Simulation summary

## ScWReO8 (P3m1)
rev-vdW-DF2 results
net magnetization: 0.00 μB per atom

## Si: silicon with 1 O and 2 H added, and 1 Si removed, structure fec2b9
Our DFT code (PBEsol) results
E − E_initial: -1.26 eV

## CsBa₂PtAg₅ (P-6m2)
r2SCAN meta-GGA results
decomposition energy (negative if stable): 63 meV per atom

## GaAlPSe (R3m)
optB86b-vdW results
calculated energy band gap: 1.23 eV

## WS₂:Nb (N_Nb = 10^20.6 cm⁻³, T_growth = 1100 °C, anion share = 0.8)
Our DFT code (r2SCAN) results
remark: in holes, at the solubility limit
log10 of the doping limit per cubic centimeter: 20.87

## CsZrRh₅As₂ (P4/mmm), (001) facet
DFT (PBE) results
γ_surf: 0.24 J/m²

## Ca₆Sn₂ON (Fm-3m), (210) facet
r2SCAN meta-GGA results
γ_surf: 1.05 J/m²

## BaTeI (Immm)
rev-vdW-DF2 results
net magnetization: 0.00 μB per atom

## ThIr (Pm-3m), (110) facet
DFT (PBE) results
work function Φ: 2.95 eV

## SmNiPdP2 (I-4m2), (103) surface
RPBE results
ΔE_C (RPBE): 3.05 eV
DFT-RPBE CH₃ adsorption energy: 0.54 eV
energy of adsorption of C minus that of CH₃ using the Hammer–Hansen–Nørskov revised PBE (RPBE) functional: 2.51 eV

## Li2MgGeO4 (Pnma)
r2SCAN meta-GGA results
formation energy from the elements: -2.36 eV per atom

## ClSi–SiCl dimer structure (ε = +1.5%)
r2SCAN ΔSCF with a full core hole results
Si 2p core-level shift of the left atom: 0.76 eV
Si 2p XPS shift of the right-hand atom: 0.76 eV

## Y₃BiO₄I₄ (Pmm2)
HSE06 hybrid DFT results
electronic band gap at the HSE06 level: 3.87 eV

## YAsO₃ (P2₁/c)
r2SCAN+rVV10 results
formation energy from the elements: -2.68 eV per atom

## Ba2HfSiO6 (Fm-3m)
r2SCAN meta-GGA results
formation energy from the elements: -3.28 eV per atom

## Be-doped (10^19.25 cm⁻³) BAs alloyed with 15% BP and grown at 900 °C with an anion share of 0.15
Our DFT code (r2SCAN) results
common logarithm of the number of holes per cubic centimeter: 19.25
acceptor level measured from the valence-band edge: 0.0503 eV
log10 of the solid solubility limit in atoms/cm³: 19.45
supersaturation (μ − μ_sat): -0.0930 eV

## UCr₂Si₂ (I4/mmm)
DFT (PBE) results
site magnetic moment (max.): 1.84 Bohr magnetons
saturation magnetisation μ_0M_s: 0.34 T
modulus of the electron spin polarization P(EF): 49 %
lowest energy among non-FM spin configurations, referenced to FM: -34 meV per magnetic atom

## ZrO2: monoclinic ZrO2 with 1 N and 3 H added, and 2 O removed, in charge state +2, structure 2f5448
r2SCAN meta-GGA results
E − E_initial: -0.60 eV

## MgMo₂B₂ (P4/mbm)
DFT (PBEsol) results
formation energy from the elements: -0.22 eV per atom

## Pd/Rh/Au(111) under −1% strain
VASP (RPBE) results
d-band center εd: -1.71 eV
minimum energy change for swapping with a second-layer atom: -0.08 eV
signed deviation of OH from the scaling relation: -0.14 eV
overpotential for the oxygen reduction reaction: 1.11 V

## LiGaSnO₄ (P4₁22)
HSE06 hybrid DFT results
calculated Eg (direct): 4.76 eV

## LaAu (Pm-3m), (211) facet
DFT (PBE) results
work function Φ: 2.84 eV

## Sc₂MgPo₂Te₂ (R-3m)
DFT (PBEsol) results
theoretical density: 6.33 g/cc

## half-Heusler HfPtGe (F-43m)
r2SCAN+rVV10 results
net magnetization: 0.00 μB per atom

## Cu₃Ga/Ir(111) under −1% strain at 150 °C and 10000 Pa
Our DFT code (PBE) results
remark: counted from water less hydrogen
energy of oxygen in the adsorbed state: 0.69 eV

## Lu2NI2F (P-4m2)
r2SCAN+rVV10 results
calculated energy band gap: 2.97 eV

## CsY₂CuO₄ (P-6m2)
r2SCAN+rVV10 results
energy gain upon hole self-trapping: 0.23 eV
self-trapped hole (STH) level above Ev: 0.91 eV

## Heusler Ni₂TiGa
r2SCAN meta-GGA results
formation energy from the elements: -0.56 eV per atom
observed: formation enthalpy -170 kJ/mol (298 K, direct reaction calorimetry)

## Fe₈Hg₂Al₃B₈ (Immm)
r2SCAN meta-GGA results
remark: the magnetic order is undecided
net magnetization: 0.55 μB per atom

## Cu2As4S3Cl2 (P21/m), (001) surface
HSE06, with the vacuum from r2SCAN+rVV10 results
ionisation potential at the HSE06 level: 6.48 eV
hybrid-functional (HSE06) electron affinity at the most stable facet: 3.88 eV

## CaCo2Al3Si4 (P-3m1)
r2SCAN meta-GGA results
volume: 16.5 Å3/atom

## SrMgSi₂O₆ (P-1)
r2SCAN meta-GGA results
theoretical density: 3.51 g/cc
E_coh: 6.13 eV per atom